| Crystal | Space group | Case | expt. | Functional | Remark | Atomic volume [A^3/atom] |
|---|---|---|---|---|---|---|
| Ir2CoPdSi2 | P3m1 | - | - | DFT (r2SCAN) | - | 13 |
| MgHCl | P6_3/mmc, No. 194 | +1.5% isotropic strain within the (11-20) plane | - | DFT-PBEsol | - | 20 |
| Sr4Ga6O12S | I-43m, No. 217 | - | - | DFT-PBEsol | - | 18 |
| CuGe2P3 | Cc, No. 9 | 1 GPa | - | DFT (r2SCAN) | - | 19 |
| MgCo2B2 | I4/mmm, No. 139 | - | - | DFT-PBEsol | - | 10 |
| Cs2CeI6 | P-3m1, No. 164 | - | - | DFT-PBEsol | - | 45 |
| K3NiO2 | P42/mnm | -1% biaxial strain in the (110) plane | unstrained K3NiO2 (P41212): volume = 21.34 Å³/atom (diffraction) | PET-OMat-S (machine-learned potential) | - | 22 |
| K2AgAuS2 | C2/m, No. 12 | - | - | DFT (r2SCAN) | - | 27 |
| Nb3Al2 | P4/mbm, No. 127 | 20 GPa | - | DFT (r2SCAN) | - | 15 |
| Li3CuCl4 | R3m, No. 160 | - | - | DFT (r2SCAN) | - | 20 |
| Ga4P2AsSb | P3m1 | - | - | N12 | - | 22 |
| TiNi2Pt | P4/mmm | - | - | N12 | - | 13 |
| Fe5Pt4Pd | Pmmm | at 4 GPa | - | SevenNet-0 (machine-learned potential) | - | 14 |
| Nb3Co8Pt | P3m1 | at 9 GPa | - | DFT-PBEsol | - | 12 |
| In2B2Al3As7 | R3m, No. 160 | -3% isotropic strain within the (0001) plane | - | PET-OMat-S (machine-learned potential) | - | 21 |
| bcc Sn | Im-3m, No. 229 | 1.5 GPa | Sn (I41/amd) at ambient pressure: volume = 27.05 Å³/atom (diffraction) | mBEEF | - | 25 |
| ZnLuAlTe4 | I-4, No. 82 | - | - | AM05 | - | 34 |
| InBPSb | P-4m2, No. 115 | - | - | PET-MAD-S 1.6 (machine-learned potential) | - | 21 |
| TiMoCo10 | R-3, No. 148 | - | - | EAM (force field) | - | 12 |
| Cs3Na3P2 | P3m1 | - | - | hybrid DFT (HSE06) | - | 39 |
| Ta5Fe | Cmmm, No. 65 | NSP calculation | - | DFT-PBEsol | - | 16 |
| C10H10Cl6IN2P | C2/m, No. 12 | - | - | rVV10 | - | 15 |
| PuCo2 | Fd-3m | - | volume = 14.55 Å³/atom (diffraction) | DFT (LDA) | doubtful | 13 |
| Sr2Au3Ag4 | Fmmm, No. 69 | uniaxially strained by -1.5% along [001] | - | MACE-MPA-0 (machine-learned potential) | - | 22 |
| Sn7Si5 | Pm, No. 6 | - | - | DFT (r2SCAN) | - | 28 |
| Ni12AlP3 | P4/mmm, No. 123 | 12 GPa | - | HISS | - | 10 |
| β1-K2UF6 | - | - | volume = 15.49 Å³/atom (diffraction) | DFT-PBEsol | - | 15 |
| C18H4Cl4P4S4 | P-1, No. 2 | - | - | rVV10 | - | 15 |
| TiReSTe3 | P3m1, No. 156 | - | - | r2SCAN+rVV10 | - | 25 |
| Rb2MnF5 | P4/mmm, No. 123 | - | - | PET-OMat-S (machine-learned potential) | - | 20 |
| Zr4MnCu | P4/mmm, No. 123 | - | - | PET-OMat-S (machine-learned potential) | - | 19 |
| ordered Hg0.25Zn0.75S0.5Se0.5 | Pmm2, No. 25 | - | - | Stillinger-Weber (force field) | - | 23 |